La7Pd3 (P63mc): theory against experiment

Band gap. Measurements give 0 eV (a metal, no gap). Calculations give 0.00 eV with DFT (PBE), 0.00 eV with AM05, 0.00 eV with optB86b-vdW, 0.00 eV with r2SCAN meta-GGA, 0.00 eV with DFT-LDA and 0.00 eV with BEEF-vdW.

Debye temperature. In the lab it is 159 K (hexagonal Th7Fe3-type, calorimetric, heat capacity). Calculations give 133 K with r2SCAN meta-GGA.

Resistivity at 300 K. In the lab it is 201.1 μΩ cm (hexagonal Th7Fe3-type, 300 K, electrical transport). Calculations give 310 μΩ cm with r2SCAN meta-GGA.

Superconducting temperature. In the lab it is 1.45 K (from the heat capacity's jump, on a polycrystal). Calculations give 3 K with r2SCAN meta-GGA, 3.3 K with r2SCAN, by Allen and Dynes formula and 3.2 K with r2SCAN, by McMillan's formula.